compound & symmetry & case & functional & remark & highest phonon wavenumber at q = 0 (without LO–TO splitting) [cm^-1] & experimental value \\
\hline
TaNbP2 & P4/mmm & - & PET-OMAD-S (machine-learned potential) & without LO-TO splitting & 371 & - \\
TaMo$_3$ & Pm$\bar{3}$m & - & r2SCAN & without LO-TO splitting & 224 & - \\
YRh$_3$Ga & Pm$\bar{3}$m & - & PBEsol & without LO-TO splitting & 415 & - \\
MoPt$_2$ & Immm & - & PBEsol & without LO-TO splitting & 186 & - \\
AgAuS & Cmcm & - & PBEsol & without LO-TO splitting & 301 & - \\
ZnO & F-43m & +2.4% biaxial strain in the (001) plane & PBE+D3 & without LO-TO splitting & 386 & ZnO (P63mc): highest zone-centre phonon 552 cm⁻¹ (the silent B1 mode, at 10 K, by inelastic neutron scattering, on a single crystal) \\
InAuAgSb & P3m1 & - & PBEsol & without LO-TO splitting & 178 & - \\
rock-salt NbC & Fm$\bar{3}$m & - & PBEsol & without LO-TO splitting & 542 & zone-centre TO phonon 17 THz (zone-centre optical mode, TO and LO not distinguished) \\
TaVN & P4/nmm & - & PET-OMAD-S (machine-learned potential) & without LO-TO splitting & 575 & - \\
Ti$_2$NbCN$_2$ & P3m1 & - & PBEsol & without LO-TO splitting & 664 & - \\
ordered Mg$_{0.5}$Zn$_{0.5}$O & P$\bar{6}$m2 & -2% [1$\bar{1}$00] uniaxial strain & rigid-ion Morse (force field) & without LO-TO splitting & 632 & - \\
BeZnS2 & P-4m2 & - & PBEsol & without LO-TO splitting & 567 & - \\
B2 CoAl & Pm-3m & - & PBEsol & without LO-TO splitting & 340 & - \\
CuAu-ordered GaAlN2 & P-4m2 & - & PET-OMat-S (machine-learned potential) & without LO-TO splitting & 672 & - \\
NiAs-type PtPb & - & - & PET-OMAD-S (machine-learned potential) & without LO-TO splitting & 155 & - \\
beta-brass (CuZn) & Pm$\bar{3}$m & (111) in-plane biaxial strain of +1% & PBEsol & without LO-TO splitting & 215 & - \\